Simulation summary

B1 tantalum carbide
functional: SevenNet-l3i5 (machine-learned potential)
polycrystalline P-wave velocity: 6.128 km/s
shear sound speed (polycrystalline): 3.317 km/s
elastic Debye temperature θ_D: 491.9 K
measured: Debye temperature 590 K (rock salt, powder, calorimetric, specific heat)

barium chloride [P6̄2m], ε_[112̄0] = -1.5%, uniaxial
functional: LAK
orientationally averaged effective hole mass (harmonic average): 1.264 mₑ

wurtzite gallium arsenide [P6₃mc], ε_[112̄0] = -0.75%, uniaxial
functional: GW (G₀W₀@PBE)
calculated energy gap: 1.34 eV
measured: unstrained GaAs (cubic, F-43m): band gap 1.4 eV (298 K)

LuPtSn₂ intermetallic [P4/mmm]
functional: rSCAN
DOS near E_F (about ±0.2 eV): 0.421 states/eV per atom
average electron speed at the Fermi level: 7.480 10⁵ m/s

4H-SiC [P63mc]
functional: PBE+D3
CBM effective mass: 0.36 mₑ
measured: electron mass 0.36 m_e (4H, conductivity)

Ga4TeSe2S [R3m]
functional: PBE+D3(BJ)
calculated energy gap: 0.59 eV

fct iron platinum
functional: EAM (force field)
mean atomic volume: 12.8 A^3/atom
measured: volume 13.70 Å³/atom (diffraction)

zinc sulfide [F4̄3m], in the ZnSe lattice
functional: Stillinger-Weber (force field)
remark: without LO-TO splitting
highest-frequency Γ mode without LO–TO splitting: 413 cm^-1
measured: unstrained ZnS (F-43m): highest zone-centre phonon 276.9 cm⁻¹ (inelastic neutron scattering at room temperature)

Zn₂PBr [P3m1]
functional: HSE06
calculated smallest valence-to-conduction band gap at the same k-point: 0.491 eV

hafnium zirconium titanium nitride HfZrTiN₃ [C2]
functional: r2SCAN
DOS near E_F (about ±0.4 eV): 0.378 states/eV per atom

HfZrIrP [Pm]
functional: MACE-MPA-0 (machine-learned potential)
remark: without LO-TO splitting
highest-frequency Γ mode without LO–TO splitting: 278 cm^-1

RbPbI2Br [P4/mmm]
functional: PBEsol
density ρ: 4.535 g/cm³
mean nearest-neighbor separation: 3.278 Å
a: 6.267 Å
unit-cell parameter c: 5.840 Å
minimum distance from Pb to any other atom: 2.920 Å